{"compound": "BaSrIrO4", "space_group": "I4mm", "system": "+2.4% biaxial strain in the (001) plane", "method": "SevenNet-l3i5 (machine-learned potential)", "E(ε) − E(0) [meV/atom]": 9.986, "average in-plane stress (tensile positive) [GPa]": 3.999}
{"compound": "Ga3P2As", "space_group": "No. 119", "method": "DFT-PBE", "CBM effective mass [m0]": 0.07}
{"compound": "Ti6AlSiC4", "space_group": "No. 187", "system": "uniaxial strain ε = +2% along [1-100]", "method": "DFT-PBE", "volume [A^3/atom]": 12.6}
{"compound": "NaNi4Sb12", "space_group": "No. 204", "method": "r²SCAN+rVV10", "density of electronic states g(E) within roughly 0.4 eV on either side of the Fermi level [states/eV per atom]": 0.516}
{"compound": "ZrTi2N3", "space_group": "No. 71", "system": "under biaxial strain of +1% in the (010) plane", "method": "PET-OMat-S (machine-learned potential)", "E(ε) − E(0) [meV/atom]": 3.234, "average in-plane stress (tensile positive) [GPa]": 4.795}
{"compound": "In2TeSe", "system": "nanosheet, in-plane ε_xx = ε_yy = +2%", "method": "DFT-PBE", "average nearest-neighbor distance [Å]": 2.797, "out-of-plane distance between the outermost atoms [Å]": 5.389, "shortest center-to-vertex distance in the Te coordination polyhedron [Å]": 2.869, "longest center-to-vertex distance in the Te coordination polyhedron [Å]": 2.869}
{"compound": "MoVS2Te2", "space_group": "No. 156", "system": "uniaxial strain ε = +1.5% along [1-100]", "method": "PBE+D3(BJ)", "avg. transverse strain ε_T [%]": -0.271}
{"compound": "wurtzite AlSb", "space_group": "P63mc", "method": "DFT-PBE", "compression modulus [GPa]": 49, "measured": "AlSb (F-43m): bulk modulus = 58.2 GPa"}
{"compound": "NaSbTe2", "space_group": "R-3m", "method": "PBE+D3(BJ)", "formation energy per atom [eV per atom]": -0.45}
{"compound": "1T-PtS2", "space_group": "No. 164", "method": "vdW-DF-C09", "remark": "doubtful: it relaxed to a cell whose proportions differ from the given one's by over 8%", "volume [A^3/atom]": 17.1, "measured": "volume = 18.26 Å³/atom (diffraction)"}
{"compound": "Zr3Mo2N5", "space_group": "No. 166", "system": "P = 4 GPa", "method": "DFT-PBEsol", "density of electronic states g(E) within roughly 0.2 eV on either side of the Fermi level [states/eV per atom]": 0.482}
{"compound": "YScInN3", "space_group": "No. 156", "method": "AM05", "remark": "doubtful", "hole effective mass (harmonic mean over directions) [m0]": 0.537}